Calculated properties

Q: What does optB86b-vdW give for Si6CSn4Ge (P1) (at 6 GPa)?
A: The calculated band gap is 0.00 eV.

Q: What does SevenNet-l3i5 (machine-learned potential) give for TiMnSb (P4/nmm) (+1.12% shear strain between [001] and [100])?
A: The strain energy Es is 0.065 meV per atom and the shear stress is 0.108 GPa.

Q: What does r2SCAN+D3(BJ) give for Bi3SbSe2Te4 (Pm) (+2% biaxial strain in the (010) plane)?
A: The mean atomic volume is 33.5 A^3/atom.

Q: What does mTASK give for CsFeI2Br (C2/m) (parallel spin alignment)?
A: The maximum atom-resolved spin moment is 3.637 μB.

Q: What does HSE06 hybrid DFT give for cubic Laves phase LaAl2 (Fd-3m)?
A: The mean atomic volume is 22.5 A^3/atom.

Task: estimate the TASK result for B4PAsSb2 (Amm2) (at 1 GPa).
Answer: calculated Eg (direct) 0.898 eV

Q: What does r2SCAN meta-GGA give for Al6GaP4As3 (R3m) (-1.6% equibiaxial strain in (0001))?
A: The mh* (harmonic average over directions) is 0.317 m_e, the strain energy Es is 6.827 meV per atom and the mean in-plane stress (negative in compression) is -3.231 GPa.

Task: estimate the MACE-MPA-0 (machine-learned potential) result for Zr3PtPdNiAl3 (P-62c).
Answer: mean atomic volume 17.3 A^3/atom

Q: What does r2SCAN meta-GGA give for orthorhombic zinc germanium nitride (under uniaxial strain of +1% in the [001] direction)?
A: The longest Ge–X distance (X = first-shell neighbor) is 1.874 angstrom and the average strain perpendicular to the loading direction is -0.211 %.

Q: What does GAM give for α-copper indium diselenide?
A: The formation energy from the elements is -0.32 eV/atom.
As measured, CuInSe2 (I-42d) has a formation enthalpy of -200 kJ/mol.

Q: What does DFT (PBEsol) give for Fe5Al4Si (P4/mmm)?
A: The mean atomic volume is 11.2 A^3/atom.

Q: What does GW (G0W0@r2SCAN) give for Al5As4Bi (I-4)?
A: The calculated Eg (direct) is 2.336 eV.

Q: What does r2SCAN+D3(BJ) give for C11H17NO3 (P1)?
A: The mean atomic volume is 8.4 A^3/atom.
In experiments on it, the volume is 8.79 Å³/atom (150 K, diffraction).

Q: What does r2SCAN meta-GGA give for YCuZnGe2 (I4mm)?
A: The mean atomic volume is 17.8 A^3/atom.

Q: What does optB86b-vdW give for Ti2MoRh (Pm-3m) (remark: doubtful: it includes the strain energy of another functional's geometry)?
A: The relative energy vs. Fm-3m ordering is 0.750 meV per atom.

Task: estimate the r2SCAN meta-GGA result for Sr2MnNbO6 (Fm-3m) (starting from the I4/mmm structure).
Answer: net magnetic moment μ 0.40 μB per atom

Task: estimate the DFT (PBEsol) result for ZrW2NbC4 (C2/m) (+0.8% biaxial strain in the (001) plane).
Answer: calculated band gap 0.00 eV

Q: What does PET-OMat-S (machine-learned potential) give for TaCo3Si5 (I-4m2) (remark: without LO-TO splitting)?
A: The maximum zone-center phonon frequency (no LO-TO splitting) is 380 cm^-1.

Q: What does PET-MAD-S 1.6 (machine-learned potential) give for Y4PtGa3 (Imm2) (remark: without LO-TO splitting)?
A: The maximum zone-center phonon frequency (no LO-TO splitting) is 208 cm^-1.

Task: estimate the r2SCAN+D4 result for C10H24Cu2N4O8 (P-1) (at 2 GPa) (remark: not the ground state).
Answer: mean atomic volume 7.6 A^3/atom
As measured, C10H24Cu2N4O8 (P-1) at ambient pressure has a volume of 8.57 Å³/atom (123 K, diffraction).

Q: What does r2SCAN meta-GGA give for BePb3Te3S (R3m)?
A: The theoretical density is 6.320 g/cm^3, the nearest-neighbor distance averaged over all atoms is 2.553 angstrom, the unit cell dimension a is 8.617 angstrom, the c is 12.82 angstrom and the average of the 4 shortest interatomic distances from the Pb site is 3.073 angstrom.

Q: What does r2SCAN+D3(BJ) give for FeV2S6 (C2/m) (under uniaxial strain of +2% in the [010] direction)?
A: The unit cell dimension a is 14.75 angstrom, the b lattice parameter is 3.245 angstrom, the c is 6.816 angstrom, the theoretical density is 3.794 g/cm^3, the nearest-neighbor distance averaged over all atoms is 2.248 angstrom and the minimum first-shell distance around V is 2.169 angstrom.

Q: What does rev-vdW-DF2 give for HfPtS4 (P1) (at 1.5 GPa)?
A: The mean atomic volume is 19.7 A^3/atom.

Q: What does SevenNet-l3i5 (machine-learned potential) give for TiInCl6 (R-3) (remark: without LO-TO splitting)?
A: The maximum zone-center phonon frequency (no LO-TO splitting) is 248 cm^-1.

Task: estimate the HSE06 hybrid DFT result for Ta2Nb4As3Bi3 (Cm).
Answer: D(E) averaged from about 0.4 eV below to about 0.4 eV above EF 0.289 states/eV per atom

Q: What does DFT (PBEsol) give for FePtNi3 (Cmcm)?
A: The theoretical density is 12.23 g/cm^3, the nearest-neighbor distance averaged over all atoms is 2.485 angstrom, the unit cell dimension a is 3.587 angstrom, the b lattice parameter is 17.89 angstrom, the c is 3.614 angstrom and the average of the 12 shortest interatomic distances from the Pt site is 2.588 angstrom.

Task: estimate the PET-OMat-S (machine-learned potential) result for PdNiAu6 (I4/mmm) (+1% equibiaxial strain in (001)).
Answer: mean atomic volume 16.7 A^3/atom

Q: What does DFT (PBEsol) give for Co4PtFe (Pmm2)?
A: The mean atomic volume is 11.5 A^3/atom.

Task: estimate the HSE06 hybrid DFT result for Ti3VC2P2 (P3m1).
Answer: D(E) averaged from about 0.4 eV below to about 0.4 eV above EF 0.337 states/eV per atom

Q: What does evGW@r2SCAN give for Pb3ZnSe3Te (Pm)?
A: The calculated Eg (direct) is 1.907 eV.

Q: What does rev-vdW-DF2 give for Li2InNiF8 (Cmmm)?
A: The maximum atom-resolved spin moment is 0.797 μB.

Q: What does SevenNet-0 (machine-learned potential) give for BaNiBiO6 (P312)?
A: The lowest Γ-point phonon frequency excluding acoustic modes (imaginary reported as negative) is 86.56 cm^-1.